DFT results

Task: estimate the PET-OMat-S (machine-learned potential) result for LaCuSb in P63/mmc, no. 194.
Answer: formation energy -0.80 eV per atom

Task: estimate the AM05 result for Li4Cl2IBr in I-4 (remark: doubtful: it includes the strain energy of another functional's geometry).
Answer: formation energy -1.59 eV per atom

Task: estimate the WC result for Sr2Pd4As3Sb in P-4m2, no. 115 (remark: doubtful: it includes the strain energy of another functional's geometry).
Answer: formation energy -0.79 eV per atom

Q: What does BLYP give for strontium plumbate in Imma, no. 74 (remark: doubtful: it includes the strain energy of another functional's geometry)?
A: The formation energy is -1.83 eV per atom.
As measured, SrPbO3 (Pnma) has a formation enthalpy of -949.4 kJ/mol (powder, 298.15 K, isoperibol solution calorimetry in 6M HCl).

Q: What does MACE-MPA-0 (machine-learned potential) give for Fe3Co2PdNi6 in Pmm2?
A: The formation energy is -0.06 eV per atom.

Q: What does r2SCAN+D3(BJ) give for ordered Ga0.5Al0.5As in P63mc, no. 186?
A: The formation energy is -0.24 eV per atom.

Task: estimate the WC result for Ti2FeIr2PdZn2 in P-4m2, no. 115 (remark: doubtful: it includes the strain energy of another functional's geometry).
Answer: formation energy -0.58 eV per atom

Q: What does HSE06 give for Ca2Rh3Zn in R-3m, no. 166 (remark: doubtful: it includes the strain energy of another functional's geometry)?
A: The formation energy is -0.53 eV per atom.

Q: What does r2SCAN give for Ga7P5Sb2 in R3m, no. 160?
A: The formation energy is -0.36 eV per atom.

Q: What does HSE06 give for KLaHfTiO6 in F-43m, no. 216 (remark: doubtful: it includes the strain energy of another functional's geometry)?
A: The formation energy is -3.20 eV per atom.

Q: What does r2SCAN give for AlLu2TaO7 in Cmcm, no. 63?
A: The formation energy is -3.22 eV per atom.

Q: What does r2SCAN+rVV10 give for Sc4InSeS2 in P2/m, no. 10?
A: The formation energy is -1.62 eV per atom.

Task: estimate the r2SCAN result for Ag2CuIn3 in P3m1.
Answer: formation energy 0.11 eV per atom

Task: estimate the PBEsol result for LiGa3 in Cmmm, no. 65.
Answer: formation energy -0.16 eV per atom

Q: What does r2SCAN give for KAg2PSe4 in I222, no. 23?
A: The formation energy is -0.48 eV per atom.

Q: What does SevenNet-0 (machine-learned potential) give for Rb2NaFeH6 in P-3m1, no. 164?
A: The formation energy is -0.21 eV per atom.